Calculated properties

We ran hybrid DFT (HSE06) on K2TaNbO6 (space group Cm) and found that its calculated smallest direct gap is 3.571 eV. When AsGa3PSb (space group No. 156) (on the lattice of In3PAsSb) is calculated with DFT (r2SCAN) (remark: without LO-TO splitting), the top optical phonon is 283 cm-1. When InIrRuTi (space group No. 216) is calculated with DFT-PBEsol, the volume is 15.2 Å³/atom. When AgAuCl6 (space group No. 148) is calculated with hybrid DFT (HSE06), the density is 4.236 g/cm³, the mean distance to the nearest neighbour is 2.387 Å, the lattice constant a is 6.389 Å, the lattice constant c is 17.21 Å and the mean distance from the Cl site to its 2 nearest neighbours is 2.534 Å. We ran r²SCAN+rVV10 on CrSeTe (space group No. 156) (remark: without LO-TO splitting) and found that its top optical phonon is 257 cm-1. We ran DFT-PBEsol on Al4CO4 (space group Cmc21) (-1% uniaxial strain along [010]) and found that its lowest optical phonon at the zone centre (negative if imaginary) is 151.6 cm⁻¹, its mean electronic relative permittivity is 3.366 and its long-wavelength refractive index (mean over directions) is 1.835. Measurements on unstrained Al4CO4 (orthorhombic) find a refractive index of 2.01 (at 589 nm, greatest principal value). We ran HISS on CuIrMg4 (space group No. 97) (remark: without LO-TO splitting) and found that its top optical phonon is 301 cm-1. When Au2HfSr (space group No. 123) is calculated with RPA@r²SCAN, the energy of formation is -0.47 eV/atom. We ran MACE-MPA-0+D3(BJ) (machine-learned potential) on BrLi10N3 (space group No. 187) (-1% biaxial strain in the (0001) plane) and found that its volume is 12.1 Å³/atom. We ran DFT-PBEsol on AgMoNi2 (space group No. 25) (on the lattice of MoRuNi2) and found that its density of states within about 0.2 eV of the Fermi level is 1.111 states/eV per atom, its mean Fermi velocity is 2.244 10⁵ m/s, its Drude plasma energy (mean over directions) is 4.179 eV and its resistivity times mean free path, ρλ (mean over directions) is 8.835 10⁻¹⁶ Ω m². We ran PBEsol+D3(BJ) on As4O5 (space group P21/m) and found that its hole mass (harmonic mean over directions) is 1.784 m_e. When BaGeS2 (space group Pm) is calculated with DFT-PBEsol (remark: doubtful), the mean electronic relative permittivity is 8.703 and the long-wavelength refractive index (mean over directions) is 2.950. When ordered Hg0.2Cd0.8Se0.2Te0.8 (space group No. 160) (+1.5% biaxial strain in the (0001) plane, other dimensions held) is calculated with hybrid DFT (HSE06), the calculated smallest direct gap is 0.739 eV. When ordered Sc0.4In0.4Ga0.2N (space group No. 160) is calculated with PET-OMAD-S+D3(BJ) (machine-learned potential), the lowest optical phonon at the zone centre (negative if imaginary) is 79.28 cm⁻¹, the mean lattice thermal conductivity at 300 K is 6.748 W/(m K), the lattice thermal conductivity across the c axis at 300 K is 7.568 W/(m K), the lattice thermal conductivity along the c axis at 300 K is 5.109 W/(m K) and the mean lattice thermal conductivity at 300 K with a single isotope of each element is 6.760 W/(m K). We ran DFT-PBEsol on Al2CuV (space group No. 123) and found that its resistivity times mean free path, ρλ (mean over directions) is 15.75 10⁻¹⁶ Ω m², its resistivity times mean free path, ρλ (in the basal plane) is 17.40 10⁻¹⁶ Ω m², its resistivity times mean free path, ρλ (along c) is 13.25 10⁻¹⁶ Ω m², its Poisson's ratio (Hill average) is 0.241, its longitudinal speed of sound in a polycrystal is 7.101 km/s and its transverse speed of sound in a polycrystal is 4.146 km/s. When BN (space group F-43m) (-1% uniaxial strain along [111]) is calculated with DFT (LDA), the volume is 5.7 Å³/atom. When unstrained BN (F-43m) is measured, the volume is 5.91 Å³/atom (diffraction). We ran hybrid DFT (HSE06) on Mg4OSe3 (space group No. 221) and found that its calculated band gap is 2.48 eV. We ran DFT-PBEsol on SrAg2Ga (space group R-3m) and found that its lowest optical phonon at the zone centre (negative if imaginary) is 47.19 cm⁻¹. We ran PET-OMat-S (machine-learned potential) on MgPbSe2Te2Zn2 (space group No. 8) (on the lattice of PbZn2CdSe2Te2) (remark: doubtful: this method may have relaxed the cell to another structure than the given one) and found that its lowest optical phonon at the zone centre (negative if imaginary) is 28.70 cm⁻¹. When Mo2S5SeSn (space group No. 8) is calculated with DFT (LDA), the volume is 19.5 Å³/atom. When La3Sn2Zn (space group No. 123) is calculated with DFT-PBEsol, the bulk modulus is 54 GPa. When Zr2PtS4Se2 (space group C2/m) is calculated with DFT (r2SCAN), the hole mass (harmonic mean over directions) is 0.504 m_e. We ran PBEsol+SOC on MnNiPdSe6 (space group No. 149) (remark: not the ground state) and found that its net moment is 0.31 μB/atom. When Ba2FO3Sc (space group No. 129) is calculated with DFT-PBEsol, the mean electron mass is 0.65 m_e. When Y2AgO2 (space group Fmmm) is calculated with hybrid DFT (HSE06), the volume is 18.3 Å³/atom. We ran DFT (LDA) on PtS (platinous sulfide) (space group No. 84) (+1.5% biaxial strain in the (001) plane, other dimensions held) and found that its energy relative to the unstrained cell is 8.631 meV/atom and its mean in-plane stress, positive in tension is 5.361 GPa. We ran DSH on BaCl6MgTl2 (space group No. 148) and found that its calculated band gap is 6.62 eV. We ran DFT-PBEsol on ordered Cd0.75Zn0.25S0.75Te0.25 (space group No. 156) and found that its volume is 25.4 Å³/atom. We ran DFT (r2SCAN) on BrS2Sb2ScSe2 (space group No. 12) and found that its volume is 26.0 Å³/atom. We ran DFT (LDA) on AsCsSTe (space group No. 160) and found that its mean electron mass is 0.14 m_e. When SSe5Zr3 (space group No. 156) (at 1 GPa) is calculated with rVV10, the lowest optical phonon at the zone centre (negative if imaginary) is 24.84 cm⁻¹. When AgGa5S8 (space group No. 216) is calculated with DFT-PBEsol, the lowest optical phonon at the zone centre (negative if imaginary) is 50.20 cm⁻¹.